Computed values

Compound  Space group  System  Functional  Remark  Result  measured
titanium dioxide  C2, No. 5  -  PBEsol  -  calculated density 1.788 g/cm^3; ⟨d_NN⟩ 1.812 Å; cell length a 8.651 Å; unit-cell parameter b 13.58 Å; lattice parameter c 5.532 Å; β angle of the conventional unit cell 114.1 degrees  TiO2 (rutile, P42/mnm): density 4.1 g/cm³ (powder)
Ga4As3P  Cm  -1% biaxial strain in the (001) plane  GFN1-xTB (tight binding)  -  mean atomic volume 23.3 Å³/atom  -
ordered Hf0.75Ti0.25N  Pm-3m, No. 221  uniaxial strain ε = +0.5% along [111]  r²SCAN  -  D(E) averaged from about 0.2 eV below to about 0.2 eV above E_F 0.376 states/eV per atom; strain energy 0.248 meV per atom; applied uniaxial stress (σ > 0 for tension) 1.714 GPa  -
niobium arsenide  I41md, No. 109  (001) biaxial strain, ε = +1.2%  PBE  -  mean atomic volume 17.9 Å³/atom  unstrained NbAs (I41md): volume 17.39 Å³/atom (diffraction)
Zn2FeF6  P42/mnm, No. 136  -  PBE+U  -  magnetic moment 0.44 μ_B/atom  -
ordered Sn0.5Ge0.5O2  P2/c, No. 13  +2% biaxial (001) strain at constant perpendicular cell length  WC  -  electron band mass 0.13 m0  -
ordered Mg0.2Cd0.2Hg0.6Se  Imm2, No. 44  -  rev-vdW-DF2  doubtful: it includes the strain energy of another functional's geometry  formation enthalpy -0.43 eV atom⁻¹  -
zinc selenide  P63/mmc, No. 194  -  PBEsol  doubtful  D(E) averaged from about 0.2 eV below to about 0.2 eV above E_F 0.101 states/eV per atom  -
Ru2Ta4C3N3  P-62m, No. 189  -  r²SCAN  doubtful  D(E) averaged from about 0.4 eV below to about 0.4 eV above E_F 0.540 states/eV per atom  -
GaB2PAs2  P3m1, No. 156  -  LDA (VWN)  -  D(E) averaged from about 0.2 eV below to about 0.2 eV above E_F 0.137 states/eV per atom  -
Co4Hf4Si7  I4/mmm  -3% biaxial strain in the (001) plane  PBE  -  mean atomic volume 13.3 Å³/atom  -
scandium tantalate  Cmc21, No. 36  (001) biaxial strain, ε = +1%  PBEsol  -  mean atomic volume 12.8 Å³/atom  -
WNbTaC3  P3m1, No. 156  uniaxial strain ε = -2.25% along [0001]  r²SCAN  -  strain averaged over the two transverse directions 0.677 %  -
AuCuNiSn  Pmn21  -0.5% uniaxial strain along [001]  PBE  -  mean atomic volume 15.5 Å³/atom  -
Fe3RuSi4  R3, No. 146  -  LDA  -  mean atomic volume 11.1 Å³/atom  -
VAsBr  -  sheet, +1% equibiaxial in-plane strain  PBEsol  -  D(E) averaged from about 0.2 eV below to about 0.2 eV above E_F 0.839 states/eV per atom; spin polarization P close to the Fermi level -31.51 %; largest on-site spin moment 0.448 μB; strain energy 1.666 meV per atom; average in-plane stress (tensile positive) 0.909 N/m  -
W2Mo2S3Se5  P3m1  -  optB88-vdW  -  calculated minimum direct band gap 0.362 eV  -
SnCdF6  R-3, No. 148  -  revPBE  doubtful  hole effective mass (harmonic mean over directions) 3.617 m0  -
cubic indium phosphide  F-43m, No. 216  -  r²SCAN  -  bulk modulus 68 GPa  bulk modulus 71 GPa (from measured elastic constants)
Au3CsO2  P-3m1, No. 164  (10-10) biaxial strain, ε = -0.75%  TPSS  doubtful  electron band mass 1.81 m0  -
NiCoFe  P3m1, No. 156  -  MEAM (force field)  -  G_H 76.30 GPa; VRH Young's modulus 203.1 GPa; elastic tensor component C11 315.5 GPa; elastic tensor component C12 144.7 GPa; elastic tensor component C13 135.1 GPa; elastic tensor component C33 339.4 GPa  NiCoFe (Fm-3m): shear modulus 60 GPa (polycrystal); NiCoFe (fcc, Fm-3m): Young's modulus 162.3 GPa (tensile test)
ZrGeSi2O8  P3m1, No. 156  -  PBE0@PBE  -  calculated band gap 6.73 eV  -
Sn2GeTe3  P-3m1  -  PET-OMat-S (machine-learned potential)  -  mean atomic volume 30.8 Å³/atom  -
AlBN2  R3m, No. 160  -  SCAN  -  calculated band gap 3.75 eV  -